## Ga2 Mg1 O4 [Cmcm]
DFT-PBEsol results
CBM effective mass: 0.26 m_0

## Cr5 Ga2 Hf1 [P-4m2]
MACE-MPA-0 (machine-learned potential) results
remark: without LO-TO splitting
top zone-centre optical mode: 223 cm^-1

## Ca4As2BrI [R-3m], +1.5% shear strain between [11-20] and [1-100]
DFT-r2SCAN results
mean NN distance: 2.995 Å
smallest first-neighbour distance of iodine: 3.388 Å
distance from iodine to the furthest atom in its first coordination sphere: 3.413 Å

## Ge1 Ta2 W3 [R-3m]
mBEEF results
mean atomic volume: 16 A^3/atom

## B7 N1 P6 [R3], at the lattice parameters of B₇NAs₆
DFT-PBEsol results
static dielectric constant ε_0: 10

## Ag1 Al4 Si1 [R-3m]
DFT-PBEsol results
remark: without LO-TO splitting
top zone-centre optical mode: 340 cm^-1

## Al8 Co1 Ni2 Pt1 [C2/m]
DFT-HSE06 results
theoretical band-gap energy: 0.0 eV

## Be1 Cd1 P4 Pb2 [I-4]
PET-OMAD-S (machine-learned potential) results
polycrystalline shear modulus in the Voigt-Reuss-Hill approximation: 28.48 GPa
Hill-averaged Young's modulus: 73.96 GPa
single-crystal elastic constant C11: 84.37 GPa
single-crystal elastic constant C12: 48.25 GPa
single-crystal elastic constant C13: 48.99 GPa
single-crystal elastic constant C33: 90.19 GPa

## In1 Ti1 [P2₁/m]
rMS-RPBEl results
mean atomic volume: 19 A^3/atom

## F4 O1 W1 [I4]
rVV10 results
mean atomic volume: 14 A^3/atom
lab value: F4 O1 W1 (C2/m): volume = 14.86 Å³/atom (diffraction)

## B1 S1 Ta1 [R-3m]
RPA@r2SCAN results
formation energy per atom: -1.1 eV per atom

## Cd3InAlS6 [R3m], on the lattice of Zn3InAlS6
B1WC results
theoretical lowest direct band-gap energy E_dir: 0.943 eV

## Mg1 O4 Ti2 [Fd-3m], (110)-plane biaxial strain: +3%
DFT-r2SCAN results
average DOS within approximately ±0.4 eV of the Fermi level: 0.630 states/eV per atom
E(ε) − E(0): 16.17 meV/atom
avg. in-plane stress (+ = tension): 7.941 GPa

## Au2 Ge1 Hg1 Te4 [I-42m], uniaxial strain ∥ [100]: +0.5%
OFR2 results
average DOS within approximately ±0.2 eV of the Fermi level: 0.136 states/eV per atom

## Nb2 Ta1 W3 [Amm2]
DFT-r2SCAN results
room-temperature resistivity: 8 micro-ohm cm

## C2 Hf1 V2 [Immm]
r2SCAN+SOC results
mean atomic volume: 12 A^3/atom

## Ge1 N2 O1 Pb1 [Cm]
AFQMC results
E_coh per atom: 3.954 eV per atom

## ordered Ba₀.₅Ca₀.₅Ge₂S₅ [P1]
DFT-PBEsol results
formation energy per atom: -0.8 eV per atom

## Hg2 In1 K1 Se4 [I222]
PET-OMat-S+D3(BJ) (machine-learned potential) results
lowest Γ-point phonon frequency excluding acoustic modes (imaginary reported as negative): 28.23 cm^-1

## ordered In₀.₂₅Al₀.₇₅As₀.₂₅Sb₀.₇₅ [R3m], at the lattice parameters of InAl₃PSb₃
DFT-r2SCAN results
mean NN distance: 2.595 Å
mean distance between the arsenic site and the 4 closest atoms: 2.590 Å

## L12 MnNi₃ [Pm-3m], (001)-plane biaxial strain: -1.6%
DFT-HSE06 results
mean atomic volume: 11 A^3/atom
lab value: unstrained MnNi3 (Pm-3m): volume = 11.60 Å³/atom (diffraction)

## TaV3Zn2C2 [P3m1]
MACE-MPA-0 (machine-learned potential) results
formation energy per atom: -0.4 eV per atom

## In2BP3 [I-4m2], +3% uniaxial strain along [001]
SOGGA results
E(ε) − E(0): 6.147 meV/atom
σ (uniaxial, tension positive): 3.457 GPa

## Ge1 Ru2 Zr1 [P4/mmm]
DFT-PBEsol results
single-crystal elastic constant C44: 91.91 GPa
ν_VRH: 0.325
polycrystalline longitudinal sound velocity: 5.797 km/s
S-wave velocity of the polycrystalline material: 2.955 km/s
Debye temperature from elastic wave velocities: 399.9 K